Simulation summary

With r²SCAN, we obtain for nickel orthosilicate spinel a largest single-site spin moment (m_max) of 1.664 μB. As measured, Ni2SiO4 (Pnma) has an ordered moment of 2.08 μB (for Ni, 2 K, neutron powder diffraction). Calculations on vanadium oxydifluoride in Imm2 (udud magnetic order) with LDA yield a largest single-site spin moment (m_max) of 0.994 μB and a relative energy (FM start = 0) of -0.994 meV per V atom. With PBEsol, we obtain for VAlO3 in P63/mmc (spins up-down-up-down) a largest single-site spin moment (m_max) of 1.848 μB, a relative energy (FM start = 0) of 0.202 meV per V atom and an electronic density of states near the Fermi level (within about 0.4 eV) of 0.531 states/eV per atom. Calculations on InCoGaF₆ in C2 with PBEsol (remark: doubtful: two programs disagree under PBEsol) yield a largest single-site spin moment (m_max) of 2.610 μB. With PBEsol, we obtain for gallium ferrite in P6₃/mmc (udud magnetic order) a largest single-site spin moment (m_max) of 4.055 μB and an energy referenced to the calculation started from parallel spins of -6.382 meV per Fe atom. Measurements on FeGaO3 (Pna21) find an ordered moment of 4.5 μB (for Fe, Fe2 site). Calculations on MgV₂ZrO₆ in R3 (magnetic ordering: ferromagnetic) with TASK yield a largest single-site spin moment (m_max) of 2.029 μB. Calculations on MgPbMn₂Te₄ in R3m (fixed MgHgMn₂Te₄ cell) with HSE06 yield a largest single-site spin moment (m_max) of 4.643 μB. Calculations on Co₃Pt₂ in P3̄m1 (+1.5% biaxial strain in (0001), no Poisson relaxation) with PBEsol yield a largest single-site spin moment (m_max) of 1.890 μB and a mean in-plane stress σ_∥ (positive = tensile) of 8.667 GPa. With revPBE0, we obtain for La₆IrO₁₂ in R3̄ (remark: doubtful: the run may have ended in a false, metastable or unconverged electronic or spin state) a largest single-site spin moment (m_max) of 0.591 μB and a median optical transition energy E_med of 8.600 eV. With LDA+U, we obtain for NpBr3 in P63/m a largest single-site spin moment (m_max) of 4.037 μB. Calculations on Ni₃SbI₃ in Pm (fixed Zn₃SbI₃ cell) with HSE06 (remark: doubtful) yield a largest single-site spin moment (m_max) of 1.439 μB. With mTASK, we obtain for TlNiAlF6 in P312 (+1.2% biaxial strain in the (0001) plane) a largest single-site spin moment (m_max) of 1.824 μB. With PBEsol, we obtain for chromium diarsenide in Pnn2 a largest single-site spin moment (m_max) of 2.062 μB. With PBEsol, we obtain for BaFeSbO6 in P312 (on the lattice of BaRuSbO6) a largest single-site spin moment (m_max) of 2.302 μB and a median optical transition energy E_med of 3.298 eV. With PBEsol+SOC, we obtain for AgHoO2 in R-3m (on the lattice of NaHoO2) a largest single-site spin moment (m_max) of 3.691 μB and a maximum on-site orbital magnetic moment (absolute value) of 3.129 μB. With LDA, we obtain for Cr4AgHgSe8 in F-43m (spins parallel) a largest single-site spin moment (m_max) of 2.807 μB.